formula  space group  case  lab value  theory  remark  result
tetragonal In$_2$TeS$_2$  I4$_1$md  -  -  HSEsol  -  magnetization M 0.00 μB per atom
full-Heusler Co$_2$MnSi (100) surface  -  -  -  r²SCAN  -  γ$_{surf}$ 2.63 J/m²
monoclinic ZnAs$_2$  -  -  band gap = 1.05 eV (monoclinic, exciton optical spectroscopy), band gap = 0.9 eV (298 K), density = 5.08 g/cm³  HSE06  -  calculated minimum vertical gap between the valence and conduction bands 0.90 eV; calculated band gap with SOC 0.89 eV; D$_{calc}$ 5.04 g cm⁻³; energy relative to competing phases -89 meV per atom
monoclinic Ag$_2$TeO$_3$  P2$_1$/c  -  volume = 15.13 Å³/atom (diffraction)  HSEsol  -  cell volume per atom 15.0 A^3/atom
orthorhombic Zr$_4$Ga$_3$Ge  Pmm2  -  -  r²SCAN  -  magnetization M 0.00 μB per atom
monoclinic Mg$_8$Cd$_{16}$TeSe$_{16}$S$_7$  Pm  -  -  HSEsol  -  formation energy -0.97 eV/atom
rhombohedral Sr$_{24}$V$_{15}$O$_{60}$(AsO$_4$)  R3m  -  -  HSE06  -  calculated E$_g$ 5.28 eV
Ni$_2$SiO$_4$ olivine  -  -  formation enthalpy = -335.85 kcal/mol (298 K)  HSE06  -  formation energy -2.12 eV/atom
orthorhombic Mn$_5$Ge  Cmmm  -  -  r²SCAN  -  B$_0$ 73 GPa
tetragonal TmOs$_2$Si$_2$  I4/mmm  -  -  r²SCAN  4f moments left out  magnetization M 0.00 μB per atom
monoclinic BaPO$_3$F  P2$_1$/c  -  -  an estimate of Ce³⁺'s light (r2SCAN+U ΔSCF and a learned potential's force constants)  -  estimated Stokes shift of the Ce³⁺ emission 0.32 eV; estimated PL linewidth of each Ce(III) doublet component at T = 300 K 223 meV
tetragonal CoIr$_3$ (112) surface  I4/mmm  -  -  RPBE  -  RPBE ΔE$_{ads}$(*H) -0.39 eV; RPBE ΔE$_{ads}$(*S) -1.918 eV; hydrogen adsorption energy minus sulfur adsorption energy calculated with the RPBE functional 1.53 eV
rutile HfO$_2$  -  treated as non-magnetic  HfO2 (P21/c): volume = 11.53 Å³/atom (diffraction)  r²SCAN  -  cell volume per atom 12.6 A^3/atom
orthorhombic SrAg$_2$GeSe$_4$ (010) surface  I222  -  -  r²SCAN  -  IP 5.35 eV
Li5Ir3  Fmmm  (001) surface  -  r²SCAN  -  γ$_{surf}$ 0.71 J/m²
orthorhombic BaRh$_3$Si$_2$ (110) surface  Imma  -  -  r²SCAN  perhaps lowered by a distortion  γ$_{surf}$ 1.43 J/m²